formula  space group  case  method  remark  volume per atom [Å^3/atom]  experiment
CoTe  P63/mmc  -1.5% biaxial strain in the (0001) plane  GGA-PBE  -  17  -
rhombohedral Ag<sub>2</sub>Ni<sub>3</sub>SbO<sub>8</sub>  R-3m  -  GGA-PBEsol  -  11  -
trigonal Al<sub>3</sub>P<sub>2</sub>Sb  P3m1  -  GGA-PBE  -  24  -
LiInV2O6  P4/mmm  -  GGA-PBEsol  -  10  -
hexagonal Pd<sub>2</sub>Ge  P6<sub>3</sub>/mmc  -  r²SCAN  -  15  -
orthorhombic ordered AlAs<sub>0.75</sub>Sb<sub>0.25</sub>  Pmm2  (100)-plane biaxial strain: -2.4%  GGA-PBEsol  -  24  -
hexagonal LaYH<sub>6</sub>O<sub>6</sub>  P-6  (0001)-plane biaxial strain: -2.4%  GGA-PBEsol  -  9  -
rhombohedral ordered Sn<sub>0.5</sub>Ge<sub>0.5</sub>  R-3m  uniaxial [11-20] strain of +1.5%  PET-MAD-S 1.6 (machine-learned potential)  -  29  -
In5AlPSb5  Cm  +2% uniaxial strain along [100]  GGA-PBE  -  34  -
trigonal GeSi<sub>4</sub>C<sub>4</sub>Sn  P3m1  (11-20)-plane biaxial strain: -1.6%  GFN1-xTB (tight binding)  -  13  -
NiAs-type nickel antimonide  -  uniaxial [0001] strain of +2%  r²SCAN  -  17  unstrained NiSb (P63/mmc): volume 17.28 Å³/atom (diffraction)
trigonal InAl<sub>2</sub>N<sub>3</sub>  P3m1  -  r²SCAN  -  12  -
CrRe2O9  P4/mmm  -  MACE-MPA-0 (machine-learned potential)  -  14  -
tetragonal K<sub>2</sub>TaSbO<sub>6</sub>  P4/mmm  -  DFT-LDA  -  12  -
hexagonal digallium triselenide  P6<sub>1</sub>22  P = 1.5 GPa  GGA-PBEsol  -  24  Ga2Se3 (Cc) at ambient pressure: volume 24.56 Å³/atom (diffraction)
monoclinic RuIr<sub>3</sub>O<sub>8</sub>  C2/m  -  PET-MAD-S 1.6 (machine-learned potential)  -  11  -
monoclinic Sn<sub>3</sub>GeSi<sub>2</sub>N<sub>8</sub>  Pm  (010)-plane biaxial strain: -0.8%  GGA-PBE  -  14  -
orthorhombic WGe<sub>2</sub>SiO<sub>8</sub>  Immm  (001)-plane biaxial strain: -1.2%  GGA-PBE  -  10  -
tetragonal RuNiAl<sub>2</sub>  P4/mmm  (001)-plane biaxial strain: +3%  GGA-PBE  -  13  -
monoclinic NaCrTeS<sub>4</sub>  P2/m  -  GGA-PBE  -  24  -
In  Fm-3m  -  RPBE  -  29  In (I4/mmm): volume 26.14 Å³/atom (diffraction)
A15 Mo3Si  Pm-3n  -  DFT-LDA  -  14  volume 14.58 Å³/atom (diffraction)
NaAlSi  P4/nmm  -  GGA-PBEsol  -  21  volume 21.03 Å³/atom (diffraction)
hexagonal Ti<sub>2</sub>SiPb  P-6m2  -  GGA-PBE  -  20  -
monoclinic Si<sub>2</sub>GeO<sub>6</sub>  C2  -  vdW-DF2  -  13  -
tetragonal EuBi<sub>3</sub>  P4/mmm  (001)-plane biaxial strain: -0.75%  r²SCAN  -  31  -
cubic aluminium phosphide  -  -  SevenNet-0 (machine-learned potential)  -  21  -
cubic ZrIr<sub>2</sub>  Fd-3m  -  PET-OMat-S (machine-learned potential)  -  17  volume 16.61 Å³/atom (diffraction)
orthorhombic WMoCo<sub>2</sub>Al<sub>4</sub>  Pmm2  (001)-plane biaxial strain: -0.5%  GGA-PBE  not the ground state  14  -
trigonal InGa<sub>2</sub>Al<sub>3</sub>N<sub>6</sub>  P3m1  (10-10)-plane biaxial strain: -0.8%  r²SCAN  -  11  -
WTaSe2Te2  P3m1  at 4 GPa  optB88-vdW  -  23  -
ZnGeN2  P-6m2  -  DFT-LDA  -  12  ZnGeN2 (Pna21): volume 11.40 Å³/atom (diffraction)